C6H8O6 (P21): theory against experiment

Volume
- calculated, r2SCAN+rVV10: 7.82 Å³/atom
- measured: 8.22 Å³/atom (150 K, diffraction)